Crystal; Space group; Case; Theory; Remark; Result; measured
half-Heusler TiPdSb; -; -; r²SCAN; the magnetic order is undecided; net moment 0.00 μB per atom; -
AgInSi2As4; I-4; -; r²SCAN; -; net moment 0.00 μB per atom; -
TiNbTe₄ (titanium niobium telluride); P2/m, no. 10; -; r²SCAN+D4; -; "shear modulus 21 GPa; Young's modulus 50 GPa"; -
Li₂W₂O₇ (lithium tungsten oxide); C2, no. 5; -; r²SCANh; -; calculated band gap 3.74 eV; Li2W2O7 (P-1): band gap = 4.03 eV (powder, UV-Vis diffuse reflectance)
PtAuTe₄ (platinum gold telluride); P3̄m1, no. 164; -; r²SCAN+rVV10; -; energy of formation -0.23 eV per atom; -
BaSnGe (barium tin germanide); Pnma, no. 62; -; HSE; -; "calculated least direct gap 0.87 eV; calculated band gap with spin-orbit coupling 0.78 eV"; -
NaGa(CN2)2; Pnma; -; r²SCAN+rVV10; -; volume 12.7 Å³ per atom; -
K₂NaSbSe₂S₂; Fmm2, no. 42; -; r²SCAN+rVV10; -; volume 27.6 Å³ per atom; -
Sr₂LaO₃ (strontium lanthanum oxide); I4/mmm, no. 139; -; GGA-PBEsol; -; "shear modulus 62 GPa; Young's modulus 156 GPa"; -
ClF; I4mm, no. 107; -; r²SCAN+rVV10; -; "density 1.96 g/cm³; energy above competing phases 174 meV/atom; cohesive energy 1.46 eV/atom"; -
PdCu3; I4/mmm; (114) surface; r²SCAN; -; surface energy 1.53 J/m²; -
Pd-Pt-Ga compound Pd₈Pt₂Ga; C2/m, no. 12; (112) face; r²SCAN; -; work function 5.19 eV; -
CdIn₅O₈ (cadmium indium oxide); F4̄3m, no. 216; -; r²SCAN+rVV10; -; volume 13.9 Å³ per atom; -
Co₃BO₆; Pnma, no. 62; -; r²SCAN; -; "shear modulus 127 GPa; Young's modulus 322 GPa"; -
Cd4BeTe5; I-4; -; PBEsol, with HSE06's band energies; -; "weighted electron mobility, the mobility times the density-of-states mass to the power 3/2 42 cm²/(V s); electron mobility along c, where the crystal is tetragonal, trigonal or hexagonal 1000 cm²/(V s)"; -
La4Pt3; R-3c; -; r²SCAN; -; "density 9.70 g/cm³; energy above competing phases -6 meV/atom; cohesive energy 5.81 eV/atom; states at Fermi level 0.82 per eV per atom"; -
YScTe₂Se₂; P1̄, no. 2; temperature: 600, bands: hse06, carriers: electrons, doping: 19; strained cells' levels (r²SCAN, without spin-orbit coupling); -; electrons' deformation potential 4.3 eV; -
NaGdTi2O6; Cmc21; -; r²SCAN; -; "shear modulus 72 GPa; Young's modulus 182 GPa"; -
wurtzite LiF; P6₃mc, no. 186; -; r²SCAN; -; volume 9.8 Å³ per atom; LiF (Fm-3m): volume = 8.17 Å³/atom (diffraction)
YMnGa; Imma; -; r²SCAN+DMFT at 600 K with a fixed double counting, paramagnetic, with an assumed rate for phonons; -; "resistivity at 600 K by DMFT 154 μΩ cm; paramagnet's Seebeck coefficient at 600 K by DMFT 3 μV/K"; -
Hf5Si3B; P63/mcm; (10-10) surface; r²SCAN; -; work function 4.51 eV; -
Hg₂WO₄ (mercury tungsten oxide); C2/c, no. 15; -; r²SCAN+U; -; "shear modulus 20 GPa; Young's modulus 53 GPa"; -
Ga₅N₄ (gallium nitride); P3m1, no. 156; -; r²SCAN; -; calculated band gap 0.00 eV; -
Mn2Sb2O7; P31; (11-21) surface; r²SCAN+U; may be polar; surface energy 1.24 J/m²; -
Zr₂BAs; P6₃/mmc, no. 194; -; r²SCAN; -; bulk modulus 143 GPa; -
Se₂S; P2₁/c, no. 14; temperature: 900, bands: hse06, carriers: electrons, doping: 19; perturbation theory (r²SCAN); -; electronic permittivity, as AMSET was given it 6.5; -
Mg₂W₃O₈ (magnesium tungsten oxide); P6₃mc, no. 186; (0001) face; r²SCAN; may be polar; surface energy 1.26 J/m²; -
Rh₈ZnSi₃ (rhodium zinc silicide); Pm, no. 6; (001) face; r²SCAN; -; surface energy 2.16 J/m²; -
V₃CAs; Cmcm, no. 63; (130) face; r²SCAN; -; surface energy 1.35 J/m²; -
As2TeS2; P21/c; -; r²SCAN+rVV10; -; "shear modulus 14 GPa; Young's modulus 34 GPa"; -
Zn3CoTe4; P-43m; -; r²SCAN+rVV10; -; bulk modulus 52 GPa; -
KYCd2Te4; P-3m1; -; r²SCAN; -; electronic permittivity by r2SCAN 6.48; -